DFT results

formula; case; functional; result; measured
sudovikovite (platinum diselenide); freestanding sheet, number of layers: 1; DFT (r2SCAN); IP 5.93 eV; -
orthorhombic arsenic; -; r2SCAN+D3(BJ); "lattice constant a 3.650 Å; length of lattice vector b 11.08 Å; lattice parameter c 4.614 Å; ρ_calc 5.333 g/cm³; mean NN distance 2.472 Å; average layer spacing d_avg 5.542 Å"; a = 3.64, b = 11.09, c = 4.46 Å (orthorhombic black-phosphorus type, X-ray diffraction, on the paper's own axes), density 5.577 g/cm³ (arsenolamprite, calculated from X-ray cell)